Simulation summary

- Ga2NP in R3m, biaxially strained by -1.5% in the (0001) plane: r2SCAN meta-GGA lattice parameter a 3.471 Å, cell length c 35.02 Å, density ρ 5.028 g/cm³, mean nearest-neighbour distance 2.073 Å, min. P–1NN distance 2.235 Å, longest P bond length in the first coordination shell 2.346 Å
- Li3PSSe3 in Cm: HSE06 hybrid DFT lattice parameter a 8.214 Å, lattice parameter b 8.245 Å, cell length c 6.595 Å, density ρ 3.014 g/cm³, mean nearest-neighbour distance 2.261 Å, β (conventional cell) 127.7 deg
- NaGeP in P3m1: r2SCAN meta-GGA lattice parameter a 3.635 Å, cell length c 5.672 Å, density ρ 3.239 g/cm³, mean nearest-neighbour distance 2.592 Å
- Y3O in R-3c: r2SCAN meta-GGA lattice parameter a 6.198 Å, cell length c 16.83 Å, density ρ 5.031 g/cm³, mean nearest-neighbour distance 2.449 Å
- 3R-NbSe2 in R3m: r²SCAN+D3(BJ) lattice parameter a 3.456 Å, density ρ 6.307 g/cm³, mean nearest-neighbour distance 2.597 Å, mean interatomic distance between niobium and its 6 nearest neighbouring atoms 2.598 Å; vs observed: a = 3.45 Å (3R); NbSe2 (P63/mmc): density = 6.3 g/cm³
- ScZn3AlO6 in R3m: r2SCAN meta-GGA lattice parameter a 3.216 Å, cell length c 41.13 Å, density ρ 4.922 g/cm³, mean nearest-neighbour distance 1.943 Å
- InGa5As6 in P31m, under uniaxial strain of -3% in the [11-20] direction: HSE06 hybrid DFT lattice parameter a 7.029 Å, cell length c 6.703 Å, density ρ 5.398 g/cm³, mean nearest-neighbour distance 2.447 Å, min. As–1NN distance 2.416 Å, longest As bond length in the first coordination shell 2.627 Å
- HgGa2Se2 in C2/m: DFT (PBEsol) lattice parameter a 6.466 Å, lattice parameter b 3.738 Å, cell length c 11.08 Å, density ρ 6.294 g/cm³, mean nearest-neighbour distance 2.700 Å, mean interatomic distance between gallium and its 4 nearest neighbouring atoms 2.451 Å
- Be3N2 in P63/mmc, -1.2% biaxial strain in the (0001) plane: HSE06 hybrid DFT lattice parameter a 2.794 Å, cell length c 9.737 Å, density ρ 2.776 g/cm³, mean nearest-neighbour distance 1.671 Å, min. Be–1NN distance 1.613 Å, longest Be bond length in the first coordination shell 1.784 Å; vs observed: unstrained Be3N2 (P63/mmc): a = 2.841, c = 9.693 Å (diffraction); unstrained Be3N2 (β, P63/mmc): density = 2.696 g/cm³ (pycnometric)
- ScZr4Cu in P4/mmm: r2SCAN meta-GGA lattice parameter a 3.206 Å, cell length c 12.55 Å, density ρ 6.095 g/cm³, mean nearest-neighbour distance 3.007 Å
- AgAlO2 in P63/mmc, +1.5% biaxial strain in the (11-20) plane: r2SCAN meta-GGA lattice parameter a 2.907 Å, cell length c 12.44 Å, density ρ 6.151 g/cm³, mean nearest-neighbour distance 1.976 Å, min. Al–1NN distance 1.920 Å, longest Al bond length in the first coordination shell 1.947 Å; vs observed: unstrained AgAlO2 (2H, P63/mmc): a = 2.896, c = 12.219 Å (single crystal, X-ray diffraction)
- Pt2Al in I4/mmm: r2SCAN meta-GGA lattice parameter a 2.849 Å, cell length c 10.78 Å, density ρ 15.83 g/cm³, mean nearest-neighbour distance 2.585 Å